Calculated properties

Within r²SCAN, BiZr2As (P63/mmc) is found to have a lattice constant a of 3.967 angstrom and a lattice parameter c of 13.58 angstrom. Pd5AuIn2 (I4/mmm) was studied in r²SCAN, where its lattice constant a equals 5.800 angstrom and its lattice parameter c equals 7.797 angstrom. Within r²SCAN, the point defect Mn_Fe in Pd5Fe2 (P-1) (substitution level 1/8) is found to have a lattice constant a of 4.660 angstrom, a unit-cell edge length b of 6.564 angstrom, a lattice parameter c of 7.107 angstrom, an average nearest-neighbor distance at the 12-coordinate dopant site of 2.742 angstrom and a ΔV_atom/V_atom of 0.484 %. The point defect Ag_Mo in α-molybdic anhydride (Pnma) (12.5% Ag doping) was studied in r2SCAN+rVV10, where its lattice constant a equals 13.76 angstrom, its unit-cell edge length b equals 3.720 angstrom, its lattice parameter c equals 3.912 angstrom, its average nearest-neighbor distance at the 4-coordinate dopant site equals 1.992 angstrom and its ΔV_atom/V_atom equals 1.209 %. Within r²SCAN, the point defect Se_O (2-fold site) in Cu2IrO5 (C2/c) (substitution level 1/30) is found to have a lattice constant a of 9.681 angstrom, a unit-cell edge length b of 5.410 angstrom, a lattice parameter c of 7.159 angstrom, an average nearest-neighbor distance at the 2-coordinate dopant site of 2.313 angstrom and a ΔV_atom/V_atom of 3.520 %. Within r²SCAN, the point defect As_Te in LuLiSTe (P3m1) (substitution level 1/9) is found to have a lattice constant a of 4.092 angstrom, a lattice parameter c of 6.945 angstrom, an average nearest-neighbor distance at the 6-coordinate dopant site of 2.715 angstrom and a ΔV_atom/V_atom of -1.568 %. Within r²SCAN, Al3Rh2Fe (P4/mmm) is found to have a lattice constant a of 2.930 angstrom and a lattice parameter c of 8.807 angstrom. Cu substituting for Au in Ni2AuIn (P4/mmm) (1 in 8) was studied in r²SCAN, where its lattice constant a equals 3.981 angstrom, its lattice parameter c equals 3.582 angstrom, its average nearest-neighbor distance at the 12-coordinate dopant site equals 2.669 angstrom and its ΔV_atom/V_atom equals -1.170 %. Within GGA-PBEsol, Cu substituting for Mn (site 1 of 3) in MnGa (R-3m) (1 in 13) is found to have a lattice constant a of 12.46 angstrom, a lattice parameter c of 7.636 angstrom, an average nearest-neighbor distance at the 12-coordinate dopant site of 2.541 angstrom and a ΔV_atom/V_atom of 2.399 %. Within r²SCAN, the point defect As_Si (site 5 of 7) in Si11C (Pmm2) (substitution level 1/44) is found to have a lattice constant a of 3.729 angstrom, a unit-cell edge length b of 11.26 angstrom, a lattice parameter c of 5.221 angstrom, an average nearest-neighbor distance at the 4-coordinate dopant site of 2.410 angstrom and a ΔV_atom/V_atom of 0.033 %. Within r²SCAN, the point defect Mo_V in AlVNb6 (Pm-3) (substitution level 1/4) is found to have a lattice constant a of 5.175 angstrom, an average nearest-neighbor distance at the 12-coordinate dopant site of 2.897 angstrom and a ΔV_atom/V_atom of 0.339 %. Within r²SCAN, InZr2N (R-3m) is found to have a lattice constant a of 3.282 angstrom, a lattice parameter c of 22.48 angstrom, a volumetric mass density of 7.394 g/cm^3, a mean nearest-neighbor separation of 2.488 angstrom and a closest atom–atom distance of 2.274 angstrom. In experiments on InZr2N (hexagonal, P63/mmc), the density is 7.53 g/cm³ (X-ray density). Within r²SCAN, Zr2Pt2Ga (C2/c) is found to have a lattice constant a of 9.388 angstrom, a unit-cell edge length b of 5.655 angstrom, a lattice parameter c of 7.112 angstrom, a volumetric mass density of 11.88 g/cm^3, a mean nearest-neighbor separation of 2.673 angstrom and a conventional-cell β of 107.9 degrees. Within r²SCAN, the point defect Ca_Mg (5-fold site) in magnesium boronitride (Mg3BN3) (P4/mmm) (substitution level 1/24) is found to have a lattice constant a of 3.103 angstrom, a lattice parameter c of 7.869 angstrom, an average nearest-neighbor distance at the 5-coordinate dopant site of 2.357 angstrom and a ΔV_atom/V_atom of 1.548 %. Within r²SCAN, the point defect Cr_Cu in H2CuSe2O6 (P21/c) (substitution level 1/4) (remark: not the ground state) is found to have a lattice constant a of 5.708 angstrom, a unit-cell edge length b of 7.454 angstrom, a lattice parameter c of 8.145 angstrom, an average nearest-neighbor distance at the 4-coordinate dopant site of 1.965 angstrom and a ΔV_atom/V_atom of -1.838 %. The point defect Rh_Zr in rock salt zirconium(IV) carbide (substitution level 1/16) was studied in r²SCAN, where its lattice constant a equals 4.690 angstrom, its average nearest-neighbor distance at the 6-coordinate dopant site equals 2.351 angstrom and its ΔV_atom/V_atom equals -1.375 %. The point defect Sb_Sn (site 3 of 5) in Si6GeSn5 (Cm) (substitution level 1/15) was studied in r²SCAN, where its lattice constant a equals 11.61 angstrom, its unit-cell edge length b equals 4.194 angstrom, its lattice parameter c equals 13.82 angstrom, its average nearest-neighbor distance at the 4-coordinate dopant site equals 2.708 angstrom and its ΔV_atom/V_atom equals 0.192 %. The point defect Sr_Ca in Ni3CaSi2 (P6/mmm) (substitution level 1/6) was studied in r²SCAN, where its lattice constant a equals 5.213 angstrom, its lattice parameter c equals 3.556 angstrom, its average nearest-neighbor distance at the 18-coordinate dopant site equals 3.150 angstrom and its ΔV_atom/V_atom equals 1.135 %. In substituting for Ti (3-fold site) in Ti2Mo2S7Te (P3m1) (1 in 8) was studied in r2SCAN+D3(BJ), where its lattice constant a equals 3.274 angstrom, its lattice parameter c equals 25.15 angstrom, its average nearest-neighbor distance at the 3-coordinate dopant site equals 2.465 angstrom and its ΔV_atom/V_atom equals 1.256 %. Within r²SCAN, the point defect P_B in AlB2-type chromium diboride (P6/mmm) (25% P doping) is found to have a lattice constant a of 3.112 angstrom, a lattice parameter c of 3.560 angstrom, an average nearest-neighbor distance at the 3-coordinate dopant site of 1.844 angstrom and a ΔV_atom/V_atom of 26.96 %. The point defect Po_Te in VTeSe4 (C2/m) (substitution level 1/6) was studied in r2SCAN+D3(BJ), where its lattice constant a equals 12.24 angstrom, its unit-cell edge length b equals 3.663 angstrom, its lattice parameter c equals 6.677 angstrom, its average nearest-neighbor distance at the 6-coordinate dopant site equals 2.806 angstrom and its ΔV_atom/V_atom equals 0.481 %. Within GGA-PBEsol, Se substituting for Te (5-fold site) in CsRbTe3 (Cc) (1 in 18) is found to have a lattice constant a of 8.351 angstrom, a unit-cell edge length b of 11.80 angstrom, a lattice parameter c of 8.241 angstrom, an average nearest-neighbor distance at the 2-coordinate dopant site of 2.634 angstrom and a ΔV_atom/V_atom of -0.471 %. Within r²SCAN, the point defect Pt_Pb in B1 lead monotelluride (substitution level 1/16) is found to have a lattice constant a of 6.479 angstrom, an average nearest-neighbor distance at the 6-coordinate dopant site of 2.868 angstrom and a ΔV_atom/V_atom of -2.599 %. Within r²SCAN, GaPt5Mg (P4/mmm) is found to have a lattice constant a of 3.917 angstrom and a lattice parameter c of 7.257 angstrom. Ti2HfGeO8 (Immm) was studied in HSE, where its lattice constant a equals 6.017 angstrom, its unit-cell edge length b equals 6.464 angstrom, its lattice parameter c equals 6.548 angstrom, its volumetric mass density equals 6.192 g/cm^3, its mean nearest-neighbor separation equals 1.925 angstrom and its closest atom–atom distance equals 1.873 angstrom. The point defect P_V (site 2 of 3) in V5Ba5O14 (P-3m1) (substitution level 1/5) was studied in r²SCAN, where its lattice constant a equals 5.768 angstrom, its lattice parameter c equals 12.83 angstrom, its average nearest-neighbor distance at the 6-coordinate dopant site equals 2.213 angstrom and its ΔV_atom/V_atom equals 6.489 %. Within r²SCAN, Ga6InP2As5 (Cm) is found to have a lattice constant a of 17.48 angstrom, a unit-cell edge length b of 4.008 angstrom and a lattice parameter c of 9.818 angstrom. Within r²SCAN, Sc5YP6 (C2/m) is found to have a lattice constant a of 6.598 angstrom, a unit-cell edge length b of 11.43 angstrom, a lattice parameter c of 6.601 angstrom, a volumetric mass density of 3.535 g/cm^3, a mean nearest-neighbor separation of 2.657 angstrom and a conventional-cell β of 109.5 degrees. The point defect Al_Pt in a sheet of PtSnHfS6 (substitution level 1/4) was studied in r²SCAN, where its lattice constant a equals 6.208 angstrom, its distance between the outermost atomic planes equals 2.894 angstrom, its average nearest-neighbor distance at the 6-coordinate dopant site equals 2.441 angstrom and its areal strain based on area per atom equals -0.787 %. Within r²SCAN, the point defect Al_Co in Co4TaZr (F-43m) (substitution level 1/16) is found to have a lattice constant a of 6.865 angstrom, an average nearest-neighbor distance at the 6-coordinate dopant site of 2.451 angstrom and a ΔV_atom/V_atom of 0.936 %. Within r²SCAN, the point defect Tl_Ga in Ga2In9Mg (P4/mmm) (substitution level 1/4) (remark: doubtful: the k-mesh, or the interpolation on it, may be too coarse) is found to have a lattice constant a of 4.607 angstrom and a lattice parameter c of 14.05 angstrom. In2Co (Fddd) was studied in r²SCAN, where its lattice constant a equals 5.167 angstrom, its unit-cell edge length b equals 9.467 angstrom, its lattice parameter c equals 17.68 angstrom, its volumetric mass density equals 8.862 g/cm^3, its mean nearest-neighbor separation equals 2.658 angstrom and its closest atom–atom distance equals 2.653 angstrom. When In2Co (Fddd) is measured, a = 5.282, b = 9.402, c = 17.846 Å (diffraction, on the paper's own axes) and the density is 8.68 g/cm³ (CuMg2 type).